Compound	Symmetry	System	experimental value	Method	Remark	Result
B2 RuTi	-	uniaxially strained by -1.5% along [111]	unstrained RuTi (Pm-3m): volume = 14.42 Å³/atom (diffraction)	MACE-MPA-0 (machine-learned potential)	-	mean atomic volume 14.5 A^3/atom
K2HfCu2S4	C2/m	-	-	DFT (PBEsol)	-	computed VBM–CBM gap 0.00 eV
hexagonal niobium aluminum nitride Nb₃AlN₂	#194	-1% (0001) biaxial strain	-	HISS	-	mean atomic volume 12.7 A^3/atom
H4Hg2N2BrCl	Pmm2	+2.4% biaxial strain in the (001) plane	-	M11-L	-	computed E_g^dir 2.833 eV
wurtzite-stannite CZGeSe	-	+0.8% (100) biaxial strain	-	r2SCAN meta-GGA	-	energy difference ΔE with respect to the unstrained lattice 0.992 meV per atom; mean in-plane stress (negative in compression) 0.983 GPa
CFN	I4mm	at 4 GPa	-	HSE06+D3	-	mean atomic volume 13.2 A^3/atom
monoclinic Ga₂In₂PAs₃	#9	P1 ordering, 58% unlike pairs	-	HSE03	doubtful: it includes the strain energy of another functional's geometry	relative energy E_rel (reference: Cmm2 ordering) 5.595 meV per atom
Ca2NbO4	I4/mmm	-	-	HSE06 hybrid DFT	-	formation energy per atom -2.79 eV per atom
trigonal Ga₃Ca₃Si₂SbO₁₄	#150	+3% (0001) biaxial strain	-	HSE06 hybrid DFT	-	ε_⊥ (normal to the (0001) plane) -2.180 %
tetragonal ordered Ga₀.₂Al₀.₈As	#119	uniaxially strained by +2% along [110]	-	DFT (PBEsol)	doubtful	electron effective mass 0.16 m_0
monoclinic C₂I₄O₂Pt₂	#15	under an applied pressure of 2 GPa	-	rVV10	-	mean atomic volume 25.4 A^3/atom
orthorhombic GaCuSiSe₄	#40	-	-	DFT (PBEsol)	-	relative energy E_rel (reference: I4̄ ordering) 44.33 meV per atom
orthorhombic TaCu₂LiSeS₃	#46	-	-	HSE06 hybrid DFT	-	mean atomic volume 24.1 A^3/atom
zircon-type lutetium vanadate	#141	+1.5% (001) biaxial strain	-	HSE06+BSE	doubtful	lowest direct exciton binding energy 1.158 eV; energy of the first bright exciton 4.071 eV; refractive index at λ = 589 nm from the Bethe–Salpeter equation 2.157
trigonal SbNi₈CuSn₂	#156	-	-	PET-OMat-S (machine-learned potential)	-	wavenumber of the lowest-lying optical phonon at the Brillouin zone centre (negative if imaginary) 45.85 cm⁻¹
tetragonal barium magnesium zinc nitride Ba₂MgZnN	#123	-	-	SevenNet-l3i5 (machine-learned potential)	-	mean atomic volume 28.8 A^3/atom
Pb4ZnS2Se3	R-3m	-	-	optB88-vdW	doubtful	electron effective mass 0.12 m_0
tetragonal intermetallic WIr₂Co	#123	-	-	RPA@r2SCAN	-	total energy with respect to the Cmcm structure 87.96 meV per atom
CrFeB2	Cmcm	-	-	PET-OMat-S (machine-learned potential)	-	formation energy per atom -0.37 eV per atom
tetragonal intermetallic Mg₄ZrAg₅	#123	+0.5% (110) biaxial strain	-	r2SCAN meta-GGA	-	average DOS within approximately ±0.2 eV of the Fermi level 0.461 states/eV per atom; energy difference ΔE with respect to the unstrained lattice 0.389 meV per atom; mean in-plane stress (negative in compression) 0.733 GPa
C7H8S	P21	at 4 GPa	-	SCC-DFTB+LJ (tight binding)	-	computed VBM–CBM gap 4.23 eV
Li4In2Al2Se3S5	P1	-	-	PET-MAD-S 1.6+D3(BJ) (machine-learned potential)	-	Hill-averaged shear modulus G_H 20.56 GPa; VRH Young's modulus 53.18 GPa; ν (Hill average) 0.293; polycrystalline P-wave velocity 4.590 km s⁻¹; polycrystalline shear wave velocity 2.483 km s⁻¹; Debye temperature from elastic constants 294.2 K
Ti4NiAl5	P4/mmm	-	-	r2SCAN+rVV10	-	mean atomic volume 15.1 A^3/atom
MnRu4Pb3	I4/mmm	+0.8% biaxial strain in the (001) plane	-	r2SCAN meta-GGA	-	computed VBM–CBM gap 0.00 eV
cubic intermetallic Cu₇Pb	#225	-	-	GFN1-xTB (tight binding)	without LO-TO splitting	ω_max(Γ) 174 cm⁻¹
NaLaZr2O6	P4/mmm	-	-	r2SCAN meta-GGA	-	mean atomic volume 13.9 A^3/atom
monoclinic Ge₆Se₅Te	#12	-	-	LAK	doubtful: it includes the strain energy of another functional's geometry	formation energy per atom 0.01 eV per atom
MgVO3	Cmcm	-3% biaxial strain in the (010) plane, other dimensions held	-	r2SCAN meta-GGA	-	electron effective mass 2.30 m_0
C40 tantalum disilicide	-	-	formation enthalpy = -119.3 kJ/mol (298 K)	PET-OMat-S (machine-learned potential)	-	formation energy per atom -0.47 eV per atom
tetragonal uranium tungsten nitride UWN₄	#123	+1.5% (001) biaxial strain	-	SevenNet-l3i5 (machine-learned potential)	-	mean atomic volume 11.2 A^3/atom
monoclinic C₁₂H₈AuN₅O₃	#5	-	-	HSE06+D3(BJ)	-	electron effective mass 3.27 m_0
C46H44N6Se2	P-1	-	-	rVV10	-	formation energy per atom -0.04 eV per atom